First-principles data

We ran r2SCAN on Ag4Bi2O5 (Pnna, no. 52) (300 K) and found that its median mean free path of heat carriers is 8.4 nm, its median group velocity of heat-carrying phonons is 1.4 km/s and its median τ of heat-carrying phonons is 5.8 ps.
We ran r2SCAN on Sc2SiO5 (I4_1/amd, no. 141) (600 K) and found that its intragrain lattice thermal conductivity along a for a grain size of 100 nm is 5.3 W/(m·K), its lattice thermal conductivity along the b axis within a single 100 nm grain is 5.3 W/(m·K) and its lattice contribution to the thermal conductivity along c within one grain of size 100 nm is 2.5 W/(m·K).
We ran PBEsol with spin–orbit coupling on L12 LaTl3 and found that its plasma frequency ωp is 4.6 eV, its ⟨v_F²⟩^(1/2) is 0.55 ×10⁶ m/s, its logarithmic average phonon frequency ω_log is 7.3 meV, its λ-weighted rms phonon frequency √⟨ω²⟩ is 8.5 meV, its λ⟨ω²⟩ is 48 meV² and its phonon energy ħω where cumulative λ(ω) reaches λ/2 is 7.1 meV.
When TiSnO3 (R-3) is measured, the highest zone-centre phonon is 706 cm⁻¹ (powder, 300 K, Raman). When ilmenite-type TiSnO3 (R-3, no. 148) is calculated with r2SCAN+rVV10 (remark: without LO-TO splitting), the ω_max(Γ) is 708 1/cm.